Volume: calculated and measured

### Ba2B5O9(OH) (P21/c)
| source | value | notes |
|---|---|---|
| experiment | 11.64 Å³/atom | 293 K, diffraction |
| DFT-r2SCAN | 11.73 Å³/atom | calculated |

### Nd2MgCu2 (P4/mbm)
| source | value | notes |
|---|---|---|
| experiment | 23.26 Å³/atom | diffraction |
| DFT-PBEsol | 22.21 Å³/atom | calculated |
| MACE-MPA-0 (machine-learned potential) | 23.47 Å³/atom | calculated |
| DFT-r2SCAN | 23.27 Å³/atom | calculated |

### KCu(CO3)F (Pmc21)
| source | value | notes |
|---|---|---|
| experiment | 12.87 Å³/atom | diffraction |
| r²SCAN+U | 12.81 Å³/atom | calculated |
| DFT-r2SCAN | 12.84 Å³/atom | calculated |

### C2H2CdClN3 (C2/c)
| source | value | notes |
|---|---|---|
| experiment | 13.05 Å³/atom | 291 K, diffraction |
| r²SCAN+rVV10 | 12.87 Å³/atom | calculated |

### C2H4AgN5O5 (Cc)
| source | value | notes |
|---|---|---|
| experiment | 10.25 Å³/atom | 298 K, diffraction |
| r²SCAN+rVV10 | 9.69 Å³/atom | calculated |

### NpSi (Cmcm)
| source | value | notes |
|---|---|---|
| experiment | 21.04 Å³/atom | diffraction |
| DFT-r2SCAN | 22.47 Å³/atom | calculated |

### C3H8MgN2O6 (P212121)
| source | value | notes |
|---|---|---|
| experiment | 10.10 Å³/atom | 292 K, diffraction |
| experiment | 10.05 Å³/atom | 200 K, diffraction |
| experiment | 10.02 Å³/atom | 110 K, diffraction |
| r²SCAN+rVV10 | 9.86 Å³/atom | calculated |

### CsCl-type MnHg
| source | value | notes |
|---|---|---|
| experiment | 18.38 Å³/atom | diffraction |
| experiment | 18.21 Å³/atom | diffraction |
| DFT-PBEsol | 16.9 Å³/atom | calculated |
| DFT-r2SCAN | 18.25 Å³/atom | calculated |
| DFT (LDA) | 15.92 Å³/atom | calculated |

### K2MoOCl5 (Pnma)
| source | value | notes |
|---|---|---|
| experiment | 25.21 Å³/atom | diffraction |
| r²SCAN+rVV10 | 24.24 Å³/atom | calculated |
| r²SCAN+U+rVV10 | 24.31 Å³/atom | calculated |

### Na3VS4 (P-421c)
| source | value | notes |
|---|---|---|
| experiment | 22.65 Å³/atom | 293 K, diffraction |
| DFT-r2SCAN | 22.48 Å³/atom | calculated |

### Heusler Ni2ZrGa
| source | value | notes |
|---|---|---|
| experiment | 14.21 Å³/atom | diffraction |
| DFT-HSE06 | 13.95 Å³/atom | calculated |
| DFT-r2SCAN | 13.93 Å³/atom | calculated |
| DFT-PBEsol | 13.72 Å³/atom | calculated |

### KCu3P3O8F6 (C2/c)
| source | value | notes |
|---|---|---|
| experiment | 12.78 Å³/atom | 120 K, diffraction |
| DFT-r2SCAN | 13.08 Å³/atom | calculated |
| r²SCAN+U | 13.01 Å³/atom | calculated |
| r²SCAN+U+rVV10 | 12.62 Å³/atom | calculated |